Compound, Space group, Theory, Result, experiment
Zr2Ba3Te3S4, "I4/mmm, #139", r2SCAN+rVV10, mass density 5.07 g/cm³; energy above the lowest-energy combination of other phases -6 meV per atom; atomisation energy per atom 5.18 eV/atom, -
SiHBr, "Pnma, #62", the Bethe-Salpeter equation (on r2SCAN's bands), Bethe-Salpeter binding energy E_b of the first singlet exciton 0.885 eV; splitting between the lowest singlet and the lowest bright exciton 0.000 meV; total oscillator strength per unit volume of the lowest-energy bright exciton 1.44 per nm³; lowest bright exciton oscillator strength for optimally polarised light 4.3 per nm³; energy of the lowest singlet exciton relative to the lowest triplet 203.2 meV, -
B4P4N4Se3, "Cm, #8", r²SCAN, atomic volume 22 Å^3/atom, -
NiAs-type SnCu, "P63/mmc, #194", r²SCAN, atomic volume 19 Å^3/atom, volume 19.33 Å³/atom (diffraction)
CaLuBe2B2, P-6m2, r²SCAN, mass density 5.06 g/cm³; energy above the lowest-energy combination of other phases 360 meV per atom; atomisation energy per atom 4.46 eV/atom; DOS at E_F 0.44 per eV per atom, -
barium digermanide (BaGe2), "P6/mmm, #191", r²SCAN, atomic volume 28 Å^3/atom, BaGe2 (I41/amd): volume 27.76 Å³/atom (diffraction)
WMg2SrN4, "I-42m, #121", r²SCAN, K_0 106 GPa, -
ZnRbP, "P4/nmm, #129", r2SCAN+rVV10, m_e* 0.25 m₀, -
AlCu5, "P-62m, #189", r²SCAN, ρ(300 K) 4 μΩ cm, -
ordered K0.5Li0.5AlSb, "P-6m2, #187", "r2SCAN+rVV10, averaged at 300 K", average hole effective mass 0.36 m₀, -
cadmium germanium phosphide chalcopyrite, -, r2SCAN+rVV10, m_e* 0.12 m₀, -
Zr2AsTe2, "R-3m, #166", r²SCAN, v_F (rms) 6.31 10⁵ m/s; in-plane ⟨ω_p⟩ (r2SCAN) 4.29 eV, -
Rb4OBr2, "I4/mmm, #139", r²SCAN, net magnetization 0.0 μB per atom, -
calcite lutetium borate, -, HSE, net magnetization 0.0 μB per atom, -
LiSbTeO6, "P312, #149", r²SCAN, mass density 5.32 g/cm³; energy above the lowest-energy combination of other phases 1 meV per atom; atomisation energy per atom 4.05 eV/atom, -
YKGe4, "P-3m1, #164", GGA-PBEsol, intrinsic (phonon-limited) resistivity along the easy transport direction at 300 K 34.72 μΩ cm; resistivity anisotropy ρ_max/ρ_min 4.36; phonon-limited electrical resistivity at 77 K from the Ziman formula 8.25 μΩ cm; temperature coefficient of resistivity (TCR) due to electron-phonon scattering at 300 K 0.36 % per K; Drude transport lifetime τ_tr at T = 300 K 22.6 fs; ħω_p (PBEsol) 2.15 eV, -
Ag3TeI, "Cc, #9", r2SCAN+rVV10, net magnetization 0.0 μB per atom, -
Ag3NaSe2, "P-3m1, #164", r²SCAN, net magnetization 0.0 μB per atom, -
ordered Mg0.8Zn0.2Te, "R3m, #160", r²SCAN, mass density 4.06 g/cm³; energy above the lowest-energy combination of other phases 13 meV per atom; atomisation energy per atom 2.92 eV/atom, -
HgLiO, "C2/m, #12", rev-vdW-DF2, mass density 6.78 g/cm³; energy above the lowest-energy combination of other phases 143 meV per atom, -
GaInBa, "C2/m, #12", r²SCAN, net magnetization 0.0 μB per atom, -
calcium metavanadate (CaV2O6), "C2/m, #12", G0W0 with spin-orbit coupling, calculated bandgap 5.0 eV, -
perovskite calcium hafnium sulfide, -, HSE, calculated bandgap 2.3 eV, -
SrK2O2, "Ibam, #72", HSE, calculated bandgap 3.0 eV, -